DFT results

HfFe6Ge6 (space group P6/mmm) (spins ferromagnetic) was studied in DFT (PBE), where its magnetization M equals 0.62 μB/atom.

Within DFT (PBEsol), monoclinic Fe-Co compound FeCo₅ (space group No. 10) ([010]–[001] shear strain: +2.4%) is found to have a magnetization M of 1.74 μB/atom.

tetragonal MnSe (manganese selenide) (space group No. 119) was studied in hybrid DFT (HSE06), where its magnetization M equals 0.00 μB/atom.

Cu4GaTaO8 (space group I-4m2) was studied in DFT (PBEsol), where its magnetization M equals 0.27 μB/atom.

cubic Ti-Nb-Co compound TiNbCo₄ (space group No. 216) ((001) plane strained biaxially by -0.75%) was studied in DFT (LDA), where its magnetization M equals 0.00 μB/atom.

Within DFT (PBE), tetragonal Lu₅Fe₁₅C₄ (lutetium iron carbide) (space group No. 123) is found to have a magnetization M of 0.78 μB/atom.

Within DFT (PBE), NiPd (space group P-3m1) (-1.5% uniaxial strain along [11-20], other dimensions held) is found to have a magnetization M of 0.46 μB/atom.

trigonal Ge2 Te5 V2 (space group No. 164) (P-3m1 ordering, 43% unlike pairs) was studied in DFT (PBEsol), where its magnetization M equals 0.48 μB/atom.

cubic Mn₃AlC (manganese aluminum carbide) (space group No. 221) (at a pressure of 2.5 GPa) was studied in DFT (r2SCAN), where its magnetization M equals 1.82 μB/atom. In experiments on Mn3AlC (cubic perovskite, Pm-3m) at ambient pressure, the saturation moment per atom is 0.75 μB.

tetragonal La₂FeO₄ (lanthanum iron oxide) (space group No. 139) was studied in DFT (PBEsol), where its magnetization M equals 0.41 μB/atom.

Within PBE+U, Eu2SrNi6As6 (space group Immm) is found to have a magnetization M of 0.94 μB/atom.

hexagonal Sb1 Se4 V1 (space group No. 187) ((0001) plane strained biaxially by +2%) was studied in rSCAN, where its magnetization M equals 0.17 μB/atom.

Within DFT (PBEsol), MgFeCr4O8 (space group Imm2) (-0.75% uniaxial strain along [100]) is found to have a magnetization M of 0.29 μB/atom.

Within DFT (r2SCAN), RhCoAl2 (space group P4/mmm) is found to have a magnetization M of 0.09 μB/atom.

rhombohedral Co-Ni-Al compound Co₂Ni₂Al₃ (space group No. 166) ((0001) plane strained biaxially by +2.4%) was studied in DFT (r2SCAN), where its magnetization M equals 0.49 μB/atom.

tetragonal CsRbMnCl₄ (cesium rubidium manganese chloride) (space group No. 107) (AFM, alternating (101) planes) was studied in DFT (r2SCAN), where its magnetization M equals 0.00 μB/atom.

tetragonal Mn-Co-Pt compound MnCoPt₆ (space group No. 99) was studied in DFT (PBE), where its magnetization M equals 0.00 μB/atom.

orthorhombic Co-Cu compound Co₅Cu₃ (space group No. 42) (-1.5% equibiaxial strain in (010), other strain components zero) was studied in DFT (LDA), where its magnetization M equals 0.92 μB/atom.

Within PBE+U+D3(BJ), Na2CuSi2O6 (space group P21/c) is found to have a magnetization M of 0.09 μB/atom.

K2NiF4-type Sr₂CrO₄ was studied in DFT (LDA), where its magnetization M equals 0.26 μB/atom.

rhombohedral Co-Ni-Al compound CoNi₂Al (space group No. 166) (using the CoCu₂Al cell parameters) was studied in DFT (PBE), where its magnetization M equals 0.60 μB/atom.

Within DFT (LDA), Cr5Te8 (space group C2/m) is found to have a magnetization M of 0.63 μB/atom. In experiments on CrTe1.6 (alloy, C2/m), the saturation moment per atom is 0.9231 μB (saturation magnetization).

Within DFT (PBEsol), cubic Co-Ag-Al compound CoAgAl (space group No. 216) (remark: not the ground state) is found to have a magnetization M of 0.38 μB/atom.

Within DFT (r2SCAN), rhombohedral Li₆CuCrF₁₂ (lithium copper chromium fluoride) (space group No. 148) is found to have a magnetization M of 0.05 μB/atom.

trigonal Bi1 Cr1 Mn1 P1 (space group No. 156) was studied in DFT (PBEsol), where its magnetization M equals 1.20 μB/atom.

Within PBE+U, orthorhombic Ca₂LaMn₄O₈ (calcium lanthanum manganese oxide) (space group No. 38) is found to have a magnetization M of 0.59 μB/atom.

Within DFT (PBE), orthorhombic LiNiVO₄ (lithium nickel vanadium oxide) (space group No. 63) ([010]–[100] shear strain: +5.4%) is found to have a magnetization M of 0.29 μB/atom.

cubic KMnF₃ (potassium manganese fluoride) (space group No. 221) (using the KCuF₃ cell parameters) was studied in DFT (LDA), where its magnetization M equals 1.00 μB/atom.

Within PBE+U, monoclinic MnVF₅ (manganese vanadium fluoride) (space group No. 15) is found to have a magnetization M of 1.00 μB/atom.

Fe8CuNi3 (space group P-3m1) was studied in AM05, where its magnetization M equals 1.82 μB/atom.

Within DFT (PBEsol), orthorhombic F5 O7 V6 (space group No. 38) (Amm2 ordering, 43% unlike pairs) is found to have a magnetization M of 0.61 μB/atom.

Within DFT (r2SCAN), orthorhombic CsCo₂F₅ (cesium cobalt fluoride) (space group No. 74) is found to have a magnetization M of 0.00 μB/atom.